manganese disilicide in P4/mmm by r2SCAN meta-GGA -> cell volume per atom 12.8 A^3/atom
Mg6As in P-1 by r2SCAN meta-GGA -> cell volume per atom 23.0 A^3/atom
Pt2ScInTe5 in Pm, non-spin-polarized by r2SCAN+rVV10 -> cell volume per atom 26.9 A^3/atom
lithium iron fluorosulphate in P21/c by r2SCAN+U -> cell volume per atom 11.8 A^3/atom
ZnSc3HfNb5N10 in C2221 by r2SCAN meta-GGA -> cell volume per atom 10.8 A^3/atom
Fe7Co8Sn in I4/mmm by r2SCAN meta-GGA -> cell volume per atom 11.9 A^3/atom
AgNiPS4 in I4/mcm by r2SCAN+rVV10 -> cell volume per atom 19.6 A^3/atom
Au2TaF3 in C2/m by r2SCAN meta-GGA -> cell volume per atom 16.7 A^3/atom
Sr2YO3 in Immm by r2SCAN meta-GGA -> cell volume per atom 17.8 A^3/atom
Sc3Ga2 in P-3m1 by r2SCAN meta-GGA -> cell volume per atom 21.8 A^3/atom; vs measured: Sc3Ga2 (I4/mcm): volume 20.35 Å³/atom (diffraction)
AlO(NO3) in F-43m by r2SCAN meta-GGA -> cell volume per atom 13.8 A^3/atom
KBC2O6 in C2 by r2SCAN meta-GGA -> cell volume per atom 12.1 A^3/atom